At the MACE-MPA-0 (machine-learned potential) level, the cesium lithium sulfide CsLiS (space group P-6m2, #187) shows a ΔHf of -1.1 eV per atom.

According to HSE06 hybrid DFT, WC-type MoP (+1.2% shear strain between [11-20] and [0001]) has a theoretical bandgap energy of 0.0 eV. Experiment gives unstrained MoP (P-6m2) a band gap of 0 eV (a metal, no gap).

According to r2SCAN meta-GGA, Mg5 Se4 Te1 (space group R3m, #160) has a crystallographic density Dx of 3.389 g/cc, an avg. NN distance rNN of 2.592 Å, a unit-cell parameter a of 4.275 Å, a c-axis length of 52.47 Å and a mean distance d_avg of the 4 nearest atoms from the Mg site of 2.622 Å.

At the DD-r2SCANH level, Bi1 Li2 Mg2 Sb1 (space group P4mm, #99) shows a theoretical Eg (direct) of 1.444 eV.

According to GGA-PBEsol, CaO2 (space group Cmcm) (remark: without LO-TO splitting) has a highest optical phonon frequency at Γ of 897 1/cm.

At the MACE-MPA-0 (machine-learned potential) level, the cadmium zinc oxide CdZn6O7 (space group R3m, #160) shows a lowest optical-branch frequency at the BZ center (negative for an imaginary mode) of 33.92 1/cm.

At the TM level, the rubidium potassium scandium fluoride RbKScF5 (space group Pmmm, #47) shows an electron effective mass of 0.60 m_0.

At the PET-OMat-S (machine-learned potential) level, the Zr-Ni-Cu-In compound ZrNiCuIn (space group F-43m, #216) shows a mean atomic volume of 16 Å3/atom.

At the PBEsol+SOC level, cassiterite (SnO2) (-1.2% uniaxial strain along [100]) shows a theoretical bandgap energy of 1.0 eV. In experiments on unstrained SnO2 (rutile, P42/mnm), the band gap is 3.7 eV.

At the r2SCAN meta-GGA level, the potassium silver zirconium selenide KAg3ZrSe4 (space group P-43m, #215) shows a directional harmonic mean hole mass ⟨1/mh*⟩⁻¹ of 0.715 m_0.

According to N12, the cesium rubidium bromide CsRb2Br3 (space group P-3m1, #164) has a mean atomic volume of 44 Å3/atom.

According to HSE06 hybrid DFT, Cu1 O2 P1 (space group I-42d, #122) (remark: doubtful: it relaxed to a cell whose proportions differ from the given one's by over 8%) has a theoretical bandgap energy of 0.0 eV.

At the r2SCAN0 level, the sodium yttrium silver selenide NaY2AgSe4 (space group P2/m, #10) (-3% uniaxial strain along [010], other dimensions held) shows a theoretical Eg (direct) of 3.636 eV, an E_strain of 8.380 meV per atom and a tension-positive uniaxial stress of -3.550 GPa.

At the r2SCAN meta-GGA level, the palladium sulfide Pd4S (space group P-42_1c, #114) (+1.2% uniaxial strain along [100]) shows a lowest optical-branch frequency at the BZ center (negative for an imaginary mode) of 56.14 1/cm.

According to GGA-PBEsol, the cesium rubidium calcium hydride CsRbCaH4 (space group I4mm, #107) (+4.5% shear strain between [100] and [001]) has a lowest optical-branch frequency at the BZ center (negative for an imaginary mode) of 53.57 1/cm, a mean electronic dielectric constant ε∞ of 3.272 and a direction-averaged n(0) of 1.809.

According to r2SCAN meta-GGA, Ta2Nb2AsN3 (space group Pmm2) (-0.8% biaxial strain in the (001) plane) has a lowest optical-branch frequency at the BZ center (negative for an imaginary mode) of 82.48 1/cm.

According to PET-OMat-S (machine-learned potential), Al6 As4 Ga1 Sb3 (space group C2/m, #12) has a ΔHf of -0.1 eV per atom.

At the HSE12s level, rhombohedral perovskite LaGaO3 (+3.6% biaxial strain in the (0001) plane) shows a theoretical bandgap energy of 5.1 eV. Measurements on unstrained LaGaO3 (Pnma) find a band gap of 4.4 eV.

At the MACE-MPA-0 (machine-learned potential) level, the hafnium indium nitride Hf2InN (space group R-3m, #166) shows a mean atomic volume of 17 Å3/atom.

According to HISS, hexagonal La2O3 has a theoretical bandgap energy of 5.9 eV. In experiments on La2O3 (P-3m1), the band gap is 6.0 eV (approximate).

At the r2SCAN+D3(BJ)-ATM level, Bi1 O8 Sb1 V2 (space group P2, #3) (remark: doubtful) shows a directional harmonic mean hole mass ⟨1/mh*⟩⁻¹ of 1.278 m_0.

At the PBE0-1/3 level, the rubidium gold copper telluride Rb2AuCuTe2 (space group P-6m2, #187) shows a theoretical bandgap energy of 1.6 eV.

At the r2SCAN+D3(BJ) level, F1 Li1 O3 S1 (space group C2/m, #12) (+0.75% biaxial strain in the (001) plane) shows a unit-cell parameter a of 8.505 Å, a unit-cell parameter b of 7.531 Å, a c-axis length of 4.666 Å, a crystallographic density Dx of 2.358 g/cc, an avg. NN distance rNN of 1.539 Å and a min. F–1NN distance of 1.572 Å. When F1 Li1 O3 S1 (C2/m) is measured, a = 8.54, b = 7.62, c = 4.98 Å (crystal structure determination, on the paper's own axes).

At the PBEsol+D3(BJ) level, P1 Se3 Zn1 (space group R-3, #148) shows a mean atomic volume of 21 Å3/atom.

At the r2SCAN meta-GGA level, the Pd-Au-In compound Pd2AuIn4 (space group C2/m, #12) (+4.5% shear strain between [010] and [001]) (remark: doubtful: the k-mesh, or the interpolation on it, may be too coarse; without LO-TO splitting) shows a highest optical phonon frequency at Γ of 169 1/cm.

According to PET-OMat-S+D3(BJ) (machine-learned potential), ZrS3 (space group P21/m) (-1.5% uniaxial strain along [010]) (remark: without LO-TO splitting) has a highest optical phonon frequency at Γ of 514 1/cm. Measurements on unstrained ZrS3 (monoclinic ZrS3 type, P21/m) find a highest zone-centre phonon of 527 cm⁻¹ (Raman spectroscopy).

At the DFT-LDA level, the scandium indium nitride ScInN2 (space group P3m1, #156) (-1.5% uniaxial strain along [1-100]) shows a mean atomic volume of 14 Å3/atom.

At the r2SCAN meta-GGA level, the ruthenium nickel silicide RuNi3Si2 (space group P4mm, #99) shows a crystallographic density Dx of 7.946 g/cc, an avg. NN distance rNN of 2.292 Å, a unit-cell parameter a of 3.402 Å, a c-axis length of 6.020 Å and a mean distance d_avg of the 13 nearest atoms from the Ru site of 2.707 Å.

At the DFT-LDA level, ZrRhPdCu (space group Pmmm) shows a D(E) averaged from about 0.2 eV below to about 0.2 eV above EF of 0.208 states/eV per atom and a ⟨vF⟩ of 3.984 10⁵ m/s.

At the r2SCAN meta-GGA level, C1 Ga2 S1 (space group I-42d, #122) (-3.6% biaxial strain in the (100) plane) (remark: without LO-TO splitting) shows a highest optical phonon frequency at Γ of 731 1/cm.

According to GGA-PBEsol, the Y-Cu-Pd-In compound Y3CuPd2In3 (space group P-6, #174) has a mean atomic volume of 21 Å3/atom.

At the r2SCAN meta-GGA level, the indium gallium aluminum phosphide InGa2Al2P5 (space group I-4m2, #119) (remark: without LO-TO splitting) shows a highest optical phonon frequency at Γ of 456 1/cm.